Calculated properties

At the r2SCAN+rVV10 level, TlBC4N4 in I4_1/a shows a magnetic moment of 0.00 μB/atom.
According to HSE, AgS2 in Pa-3 has a magnetic moment of 0.00 μB/atom.
At the r²SCAN level, triple perovskite Ba3NiNb2O9 shows a magnetic moment of 0.00 μB/atom. As measured, it has a saturation moment per atom of 0.1467 μB (polycrystal, in a saturating field, 1.4 K, high-field DC magnetization).
According to r²SCAN, KAu2Cd3 in C2/m has a magnetic moment of 0.00 μB/atom.